First-principles data

## Ta4ZrFe5 (P4/mmm), at 6 GPa
DFT (r2SCAN) results
vt (polycrystal): 2.615 km s⁻¹
θD from elastic constants: 359.4 K

## UPb2 (Cmmm)
DFT-PBEsol results
density ρ: 13.72 g/cc
⟨dNN⟩: 3.234 Å
a-axis lattice constant: 4.482 Å
b-axis lattice constant: 14.76 Å
c-axis lattice parameter: 4.775 Å
average nearest-neighbor distance at the 12-coordinate Pb site: 3.345 Å

## C40 TaSi2 (P6422)
DFT (LDA) results
electronic density of states near the Fermi level (within about 0.2 eV): 0.369 states/eV per atom

## monoclinic Ba₂CaB₂Se₆ (C2/m, #12)
DFT-PBEsol results
calculated smallest direct gap: 1.585 eV

## LaAgTiO4 (P4/nmm), at 9 GPa
hybrid DFT (HSE06) results
volume: 13 Å3/atom
measured: LaAgTiO4 (P4/nmm) at ambient pressure: volume = 13.31 Å³/atom (diffraction)

## trigonal Ti₂Au₄Cd₃ (P3̄m1, #164)
PET-MAD-S 1.6 (machine-learned potential) results
enthalpy of formation: -0.2 eV/atom

## Ti2PtSiGe (I4/m)
r2SCAN+SOC results
enthalpy of formation: -0.8 eV/atom

## trigonal HfMo₂S₈ (P3̄m1, #164)
r2SCAN+D3(BJ) results
calculated smallest direct gap: 0.897 eV

## trigonal Ce₂O₃ (P3̄m1, #164)
MS-PBEl results
DOS spin polarization near EF: 100 %
largest local magnetic moment (spin contribution): 0.873 μB

## monoclinic Zn₂Ge₃ (C2/m, #12)
PET-OMat-S (machine-learned potential) results
polycrystalline shear modulus in the Voigt-Reuss-Hill approximation: 13.46 GPa
isotropic Young's modulus in the Voigt–Reuss–Hill (VRH) scheme: 37.63 GPa
Poisson's ratio (Voigt–Reuss–Hill average): 0.397
polycrystalline longitudinal sound velocity: 3.546 km s⁻¹
vt (polycrystal): 1.464 km s⁻¹
θD from elastic constants: 186.7 K

## monoclinic TlSbF₄ (C2, #5)
SevenNet-0 (machine-learned potential) results
remark: doubtful: it relaxed to a cell whose proportions differ from the given one's by over 8%
lowest zone-center optical phonon frequency (negative if imaginary): 29.81 cm-1

## monoclinic Ba₂MnP₂O₈ (C2/m, #12), biaxially strained by -0.8% in the (001) plane
CHGNet 0.3.0 (machine-learned potential) results
strain energy Es: 0.765 meV per atom
average in-plane stress (tensile positive): -0.930 GPa